crystal; symmetry; system; functional; remark; calculated direct band gap [eV]; observed
BaPbPI; Pmm2; pressure: 1 GPa; DFT-HSE06; -; 1.231; -
Sn2Si3Ge5; I-4m2; -; DFT-r2SCAN; -; 0.337; -
wurtzite AlSb; P63mc; +0.8% biaxial strain in the (0001) plane; GW (G0W0 from PBE); -; 1.394; unstrained AlSb (F-43m): smallest direct gap = 2.15 eV
lanthanum yttrium lutetium oxide La2YLuO6; Pm; +3% strain along the [100] axis, no transverse cell relaxation; DFT-PBE; -; 4.128; -
K2PtSeS; Pmmm; -; GW (G0W0 from PBE); -; 3.079; -
perovskite KTaO3; -; -1.6% isotropic strain within the (001) plane; PBE0@PBE; -; 5.222; unstrained KTaO3 (Pm-3m): smallest direct gap = 4.35 eV (single crystal, spectroscopic ellipsometry)
lead zirconium tin oxide Pb2ZrSnO6; R3m; pressure: 5 GPa; HSE06@PBE; -; 4.061; -
LaScO3; P2/m; -; DFT-PBE; -; 3.067; LaScO3 (Pnma): band gap = 6.0 eV (onset of optical conductivity)
Mg2SnSiN4; I-4; -3% isotropic strain within the (001) plane; TPSS; -; 2.489; -
RuIn3; P42/mnm; +2.4% biaxial strain in the (001) plane; HSE06@PBE; doubtful: the step to a band edge, which was taken from another method's bands, may not hold here; 0.889; -
Lu4C2TeSe; R3m; with the lattice vectors of In4C2TeSe; DFT-HSE06; -; 0.630; -
zirconium titanium oxide ZrTi3O8; Cm; +2.4% isotropic strain within the (100) plane; HSEsol; -; 4.442; -
SrI2; Fm-3m; -; GLLB-SC; -; 5.624; -
BiSbS3; -; sheet; WC; -; 1.247; -
Ge2AlTaO6; P4/mmm; -; DFT-PBEsol; -; 1.212; -
CsCdI2Br; Pmmm; +2.4% uniaxial strain along [010]; DFT-r2SCAN; -; 1.869; -